First-principles data

(101)-oriented POClF₂ surface (space group Pnma, no. 62)
functional: r²SCAN+rVV10
ionization potential: 8.10 eV

Rb₂VO₃ (space group Cmcm, no. 63)
functional: HSE06
calculated Eg^dir: 3.55 eV
density ρ: 4.36 g/cm3
energy above the convex hull of competing phases: 21 meV atom⁻¹

K₂Cu(CO₃)₂ (space group Fdd2, no. 43)
functional: r²SCAN+U
stabilization energy of the best altermagnetic state over the best non-altermagnetic state: -2.8 meV per magnetic atom

(203̄)-oriented Tb₃Rh₇Si₄ surface (space group C2/m, no. 12)
functional: r2SCAN
E_surf: 1.81 J/m2

ScTi₉N₉ (space group P1̄, no. 2)
functional: r2SCAN
formation energy: -1.90 eV per atom

Ca₆NbO₈ (space group Fm3̄m, no. 225)
functional: r²SCAN+DMFT at 600 K, paramagnetic
largest unscreened (instantaneous) local moment along one axis within DMFT: 1.46 μ_B
largest long-time local moment (z component, paramagnetic DMFT): 0.87 μ_B

NbAg2 (space group P6/mmm)
functional: r2SCAN
density ρ: 9.97 g/cm3
energy above the convex hull of competing phases: 252 meV atom⁻¹
cohesive energy Ec: 3.79 eV per atom
DOS(EF): 0.24 per eV per atom

IrSbTe (space group P213)
functional: r2SCAN
ΔrE for release of Sb(s): 0.92 eV per Sb atom

LiLa2SbO6 (space group P21/c)
functional: G₀W₀@r²SCAN
calculated difference between the direct and fundamental G0W0 band gaps without excitonic effects: 0.26 eV

MnFe2B4 (space group Immm), (105) surface
functional: PBEsol
E_vac − EF: 5.14 eV

BaAuP (space group P6₃/mmc, no. 194)
functional: r2SCAN
magnetization M: 0.00 μB/atom

Bi2CuO4 (space group P4/ncc)
functional: HSE06
site magnetic moment (max.): 0.71 μ_B
saturation magnetization: 0.00 T
ferromagnetic stabilization energy relative to the lowest competing magnetic order: -4 meV per magnetic atom
observed: ordered moment = 0.85 μB (for Cu, by neutron diffraction)